Simulation summary

TaVO5 in Pmn21, (100) surface, 5.6 Å film | r2SCAN | ionization potential 6.66 eV
ordered Mg₀.₅Zn₀.₅F₂(100) surface in Cmmm, 6.7 Å thin film | PBE0@PBE | ionization potential 11.44 eV
PtPd₂SeS₅, 2D form | PBE (remark: doubtful) | ionization potential 6.28 eV
ZrHf₂Se₄STe, 2D form | LDA | ionization potential 5.32 eV
ScAlN2 in R-3m, (11-20) surface, 7.6 Å film | SCAN | ionization potential 3.90 eV
rock-salt SnSe in Fm-3m, (001) surface, 12.1 Å film | PBEsol | ionization potential 4.22 eV; vs measured: SnSe (orthorhombic (GeS-type, Pnma)): ionisation energy = 4.92 eV ((100) face, XPS secondary cut-off)
wolframite-type MgWO4 in P2/c, (010) surface, 17.3 Å film | PBE | ionization potential 6.95 eV
ordered Sb₂S₀.₅SeTe₁.₅ in Cm, 2D form, 1-layer slab | PBE+D3(BJ) (remark: doubtful) | ionization potential 5.16 eV
Ge2Sb2Te5 in P-1, (100) surface, 10.2 Å film | PBE | ionization potential 4.45 eV
GeSiCSn in P3m1, (11-20) surface, 3.7 Å film | PBEsol | ionization potential 4.84 eV
TiSnS4 in C2/m, sheet, 1 layer | r2SCAN | ionization potential 6.66 eV
NaCl-type thallium monoiodide(001) surface, 3.6 Å thin film | SCAN | ionization potential 5.59 eV; vs measured: TlI (Cmcm): ionisation energy = 5.6 eV (p-type)
rock-salt rubidium bromide(001) surface in Fm-3m, 6.8 Å thin film | LDA | ionization potential 5.76 eV
HfZrO4 in P21/m, (010) surface, 7.1 Å film | HSE06@PBE | ionization potential 7.01 eV
Ag4WO4 in I4/mmm, (001) surface, 9.7 Å film | LDA | ionization potential 5.54 eV
zirconium chloronitride, Br atom occupying a Cl lattice site in a sheet, 1-in-8 replacement | PBE (remark: doubtful) | ionization potential 6.41 eV
RbO(100) surface in Immm, 10.4 Å thin film | WC | ionization potential 2.05 eV
GeBi₂Te₄ in R-3m, 2D form, 2L | HSEsol | ionization potential 5.28 eV
rhombohedral diindium trioxide(0001) surface, 4.9 Å thin film | PBE0@PBE | ionization potential 7.20 eV; vs measured: In2O3 (Ia-3): ionisation energy = 8.15 eV
ordered Sr₀.₅Ca₀.₅O(11-20) surface in P-6m2, 3.4 Å thin film | PBE+D3(BJ) | ionization potential 1.74 eV
BiSbS₃ in Cm, 2D form, 2L | LDA (remark: doubtful) | ionization potential 5.84 eV
B3 magnesium monoxide(110) surface, 21.2 Å thin film | HSE06+D3(BJ) | ionization potential 6.66 eV; vs measured: MgO (Fm-3m): ionisation energy = 6.7 eV (MIES)
BiSb3Se2Te4 in Cm, sheet, 1 layer | HSE06 | ionization potential 5.25 eV
ZnHgCdS₃(010) surface in Cm, 4.1 Å thin film | PBE+D3 | ionization potential 5.77 eV
ZrGeTe₄ in Cmc2₁, 2D form, 2L | vdW-DF2 | ionization potential 4.86 eV
pilsenite (Bi₄Te₃) in R-3m, (11-20) facet, 8.9 Å thin film | PBE+D3 | ionization potential 4.06 eV
ordered ZnSe₀.₂Te₀.₈(100) surface in I-4, 14.2 Å thin film | PBE | ionization potential 5.18 eV
SnGeHf2O6, sheet | PBEsol+SOC (remark: doubtful) | ionization potential 5.93 eV
yttrium monoaluminate(11-20) surface in R-3c, 5.3 Å thin film | r2SCAN | ionization potential 6.56 eV
gallium monosulfide, neutral S on the Ga site in a sheet, simulation box of 36 atoms | PBE (remark: doubtful) | ionization potential 6.07 eV
rubidium fluoride(001) surface in Fm-3m, 13.7 Å thin film | PBE | ionization potential 5.64 eV
SnHfO₄(100) surface in C2/m, 10.5 Å thin film | r2SCAN | ionization potential 6.19 eV